DFT results

compound  symmetry  system  experiment  method  remark  result
C  -  freestanding sheet, +2.4% biaxial strain in its plane  -  r2SCAN  -  strain energy Es 37.59 meV atom⁻¹; average in-plane stress (tensile positive) 9.194 N/m
orthorhombic MgZnGeO₄  #24  -  -  HSE06@PBE  -  calculated band gap Eg 4.24 eV
tetragonal WSeO₆  #123  -  -  MACE-MPA-0 (machine-learned potential)  -  c44 55.16 GPa
NiCrS₂Br₂  -  freestanding sheet  -  PBEsol  -  magnetic moment per atom 0.46 μ_B/atom
orthorhombic ordered Zr₀.₂₅Ti₀.₇₅O₂  #21  -  -  rev-vdW-DF2  doubtful  hole effective mass (harmonic mean over directions) 2.559 m_e
monoclinic Ti₃Cr₉Si₄  #6  -  -  PBE  -  volume 12.3 Å^3/atom
tetragonal BaSrHf₂O₆  #123  -0.5% biaxial strain in the (001) plane  -  PBEsol  -  strain energy Es 1.023 meV atom⁻¹; direction-averaged in-plane stress σip (positive for tension) -2.057 GPa
cubic BAs  #216  +3.38% shear strain between [001] and [110]  unstrained BAs (zinc blende, F-43m): smallest direct gap = 4.12 eV (300 K, spectroscopic ellipsometry)  GW (G₀W₀@PBE)  -  calculated direct band gap 3.648 eV
GeTe  -  sheet, -1% biaxial strain in its plane  -  rSCAN  -  valence band maximum below the vacuum level 4.23 eV
HfZr2GeO8  I-4  -  -  PBE  doubtful: it includes the strain energy of another functional's geometry  ΔEf -2.99 eV per atom
trigonal ordered In₀.₅Al₀.₅Sb  #156  -  -  GW (G₀W₀@PBE)  -  calculated direct band gap 0.936 eV
trigonal ScBP₂  #156  -  -  LDA  -  volume 15.3 Å^3/atom